DFT results

crystal & symmetry & case & functional & remark & result & expt. \\
\hline
rhombohedral As2 In7 Sb5 & R3m, no. 160 & - & HSE06 hybrid DFT & - & calculated energy gap 0.0 eV & - \\
tetragonal ordered Mg$_{0.2}$Cd$_{0.8}$Te & I$\bar{4}$m2, no. 119 & (001) plane strained biaxially by -3% & DFT (PBEsol) & without LO-TO splitting & ω$_{max}$(Γ) 282 cm⁻¹ & - \\
tetragonal O1 Ta1 & P4/nmm, no. 129 & - & PET-MAD-S 1.6 (machine-learned potential) & - & V/N 11 Å³ per atom & O1 Ta1 (Fm-3m): volume 10.50 Å³/atom (diffraction) \\
Mg3Zr2TiN6 & C2/m & - & MACE-MPA-0 (machine-learned potential) & without LO-TO splitting & ω$_{max}$(Γ) 603 cm⁻¹ & - \\
Mg2Si & P4/nmm & - & HSE06 hybrid DFT & doubtful: it includes the strain energy of another functional's geometry & formation energy -0.1 eV per atom & Mg2Si (Fm-3m): formation enthalpy -0.23 eV/atom \\
tetragonal Al1 Li2 Lu1 O4 & I$\bar{4}$2m, no. 121 & - & DFT (PBEsol) & - & lowest zone-centre optic mode frequency (negative when imaginary) 177.3 cm⁻¹; mean electronic dielectric constant ε$_{∞}$ 3.687; n$_{avg}$ (long-wavelength limit, mean over directions) 1.920; birefringence Δn (n$_{e}$ − n$_{o}$) 0.004 & - \\
hexagonal Ba3 Y1 & P$\bar{6}$m2, no. 187 & - & HISS & - & calculated energy gap 0.0 eV & - \\
MgAl2O4 & Cmcm & - & r²SCAN0 & - & V/N 8 Å³ per atom & MgAl2O4 (Fd-3m): volume 9.42 Å³/atom (diffraction) \\
tetragonal As2 Ba1 Sc2 & I4/mmm, no. 139 & - & r2SCAN meta-GGA & - & formation energy -1.3 eV per atom & - \\
La2ScSi2 & Immm & - & DFT (PBEsol) & - & ρ(300 K) 60 uOhm cm & - \\
trigonal Al1 B2 P3 & P3m1, no. 156 & - & HSE06 hybrid DFT & - & calculated minimum direct band gap 2.341 eV & - \\
orthorhombic La2 Pt1 Zn1 & Amm2, no. 38 & - & PET-OMAD-S (machine-learned potential) & doubtful: it relaxed to a cell whose proportions differ from the given one's by over 8%; without LO-TO splitting & ω$_{max}$(Γ) 177 cm⁻¹ & - \\
Ca2SeTe & R-3m & - & r2SCAN meta-GGA & - & formation energy -2.1 eV per atom & - \\
Li2TlGaTe4 & I-4 & -1% uniaxial strain along [001] & r²SCAN0 & - & calculated energy gap 2.4 eV & - \\
monoclinic Ge2 O5 Zn3 & Cm, no. 8 & - & r²SCAN0 & - & V/N 13 Å³ per atom & - \\
hexagonal Au1 Ge1 Lu1 & P6$_{3}$mc, no. 186 & -1% axial strain in the [1$\bar{1}$00] direction & r2SCAN meta-GGA & doubtful: the average over energy may be far from the value at the Fermi level itself, and can even change the other way & electronic density of states near the Fermi level (within about 0.2 eV) 0.189 states/eV per atom & - \\